Computed values

Mg3BN3 (P4/mmm) by HSE12s => theoretical smallest direct gap 1.609 eV
ScCuSe2 (C2/m), (100) surface, 12.5 Å film by hybrid DFT (HSE06) => theoretical smallest direct gap 1.612 eV
Hf3SnS8 (P2/m, #10) by r²SCAN+rVV10 => theoretical smallest direct gap 1.583 eV
Al2Te5 (C2/m), sheet, 2 layers by r²SCAN+D3(BJ) => theoretical smallest direct gap 1.505 eV
W2Mo3S10 (Cm, #8), sheet, thickness of 2 layers by rVV10 => theoretical smallest direct gap 1.505 eV; vs experimental value: Mo0.6W0.4S2 (alloy, P63/mmc): optical gap 1.83 eV (film, 5.2 nm, A exciton peak in optical transmission)
MgCu2SiSSe3 (010) (Cm, #8), film 4.0 angstroms in thickness by HSE12 => theoretical smallest direct gap 3.698 eV
BaAu2SnS4 (I222, #23) by DFT-PBEsol => theoretical smallest direct gap 0.857 eV
CaBi2O4 (110) (Fdd2, #43), film 8.2 angstroms in thickness by hybrid DFT (HSE06) => theoretical smallest direct gap 2.671 eV